DFT results

With DSH, we obtain for Na2SeS in P6_3mc (ε_biax = +1.6% in the (10-10) plane) a computed band gap of 2.47 eV.
With PET-OMat-S (machine-learned potential), we obtain for TiInCu2NaSe4 in P-42m (remark: without LO-TO splitting) a highest zone-center phonon of 322 cm⁻¹.
With PBEsol+DMFT, we obtain for PtRuBaO6 in P-31m a largest lasting moment of a d shell in the paramagnet of 0.568 μB, a largest instantaneous moment of a d shell of 1.753 μB and a mass enhancement of the quasiparticles of 1.142.
With GGA-PBEsol, we obtain for WAu2Ni2 in C2/m (on the lattice of WPt2Ni2) a density of states within about 0.2 eV of the Fermi level of 0.609 states/eV per atom.
With BEEF-vdW, we obtain for Ni3Ba2O8 in C2/m (remark: doubtful: it includes the strain energy of another functional's geometry) a formation energy of -1.36 eV per atom.
Calculations on Nb7Cr3 in C2/m with HSE06 hybrid DFT yield a formation energy of 0.43 eV per atom.
Calculations on HgCd2Mg2Te5 in Cm (ε_biax = +1% in the (001) plane) with r2SCAN meta-GGA yield a lattice constant a of 15.41 Å, a lattice constant b of 4.670 Å, a lattice constant c of 11.27 Å, a density of 5.282 g/cm³, a mean distance to the nearest neighbour of 2.816 Å and a shortest distance from Cd to its first shell of neighbours of 2.843 Å.
Calculations on Ca2GeS4 in P21/m (+2.4% uniaxial strain along [001]) with revPBE0 yield a computed band gap of 4.09 eV.
Calculations on C4H4I2HgN2 in C2/c with MS-PBEl yield an electron effective mass of 0.65 electron masses.
With HSE06+D3(BJ), we obtain for SnO in Pmn21 (-1.5% biaxial strain in the (100) plane, other dimensions held) an electron effective mass of 0.28 electron masses.
Calculations on inverse perovskite SnCa3O (ε_biax = +1.5% in the (110) plane) with SevenNet-l3i5 (machine-learned potential) yield an energy relative to the unstrained cell of 3.505 meV/atom and a mean in-plane stress, positive in tension of 1.609 GPa.
Calculations on C4H3As3 in Pc with rVV10 yield an electron effective mass of 1.95 electron masses.
Calculations on Bi5SiS4 in I4/m with r2SCAN meta-GGA yield a volume of 26.5 Å³ per atom.
With rev-vdW-DF2, we obtain for HfPt2Se6 in C2/m a formation energy of -0.65 eV per atom.
With PET-OMat-S (machine-learned potential), we obtain for Al5Ru6Ti in Cmmm a lowest optical phonon at the zone centre (negative if imaginary) of 96.39 cm⁻¹.
Calculations on InAl5As3P3 in P3m1 (at 3 GPa) with PBEsol+D3(BJ) yield a volume of 21.1 Å³ per atom.
Calculations on CuMn3Ag2 in Pm with GGA-PBEsol yield a magnetic moment of 0.64 μB per atom.
Calculations on TaCu5 in C2/m with HSE06 hybrid DFT yield a density of states within about 0.2 eV of the Fermi level of 0.308 states/eV per atom.
Calculations on Nb6SrO16 in Amm2 with r2SCANh yield a volume of 12.8 Å³ per atom.
Calculations on V2ZnMg3O8 in R-3m ([0001] axis strained uniaxially by -1.2%) with GGA-PBEsol yield a magnetic moment of 0.14 μB per atom.
Calculations on TaHf2Se4Te2 in C2/m (+0.75% [010]/[001] shear strain) with r2SCAN+D3(BJ) yield a computed band gap of 0.00 eV.
Calculations on Fe4PtZr5 in P4/mmm (ferromagnetic) with r2SCAN meta-GGA (remark: doubtful: it includes the strain energy of another functional's geometry) yield a formation energy of -0.24 eV per atom.
With HSE06 hybrid DFT, we obtain for Hf6C3N in C2 a volume of 14.7 Å³ per atom.
With r2SCAN meta-GGA, we obtain for Cs2LiVI6 in P-3m1 a volume of 40.2 Å³ per atom.
Calculations on AcLi2NaP2 in P-3m1 ([0001] axis strained uniaxially by -1.6%) with HSE12 yield an onset of strong absorption (10 per μm) of 2.334 eV, a reflectance at 589 nm of 30.00 %, a refractive index at 589 nm of 3.420, an extinction coefficient at 589 nm of 0.074, a refractive index at 193 nm of 2.213 and an extinction coefficient at 193 nm of 2.384.
Calculations on Ga5RuU in P4/mmm ([001] axis strained uniaxially by +2.4%) with GGA-PBEsol yield a mean transverse strain of -0.866 %.
Calculations on TiHf2Se4Te2 in Cm with r2SCAN+D3(BJ) yield a formation energy of -1.28 eV per atom.
With GW (G0W0 from HSE06), we obtain for Ba2TeSe in P4/mmm a computed smallest direct gap of 2.178 eV.
With r2SCAN+D3(BJ), we obtain for C12H9NOS2 in P2_1/c (pressurized to 2 GPa) a lowest optical phonon at the zone centre (negative if imaginary) of 17.95 cm⁻¹.
Calculations on GaCo2Fe in Fm-3m (ε_biax = +0.8% in the (001) plane) with mBEEF yield a computed band gap of 0.00 eV. Experimentally, unstrained GaCo2Fe (Fm-3m) has a band gap of 0 eV (metallic, no gap).
With v2-sregTM, we obtain for PbSnFe in Ima2 (cell parameters taken from RuSnPb) a magnetic moment of 0.67 μB per atom.
With PET-OMat-S (machine-learned potential), we obtain for ZnNi2Sc3 in P4/mmm a bulk modulus of 91 GPa.